Computed values

Zr2CoGe2 [C2/m] / LDA (remark: doubtful: it includes the strain energy of another functional's geometry) / formation enthalpy -0.84 eV per atom
In5P2As3 [C2], (100) surface, 4.7 Å film / r2SCAN / computed minimum direct band gap 0.513 eV; vs experimental value: In5P2As3 (alloy, F-43m): band gap 0.79 eV (film, 77 K, photoluminescence)
orthorhombic Cu4Co3 [Imm2, no. 44], (0 1 0) slab, slab thickness = 8.9 Å / r2SCAN / WF 4.47 eV
cubic BiNiSe [P213, no. 198] / HSE06 / computed band-gap energy 0.00 eV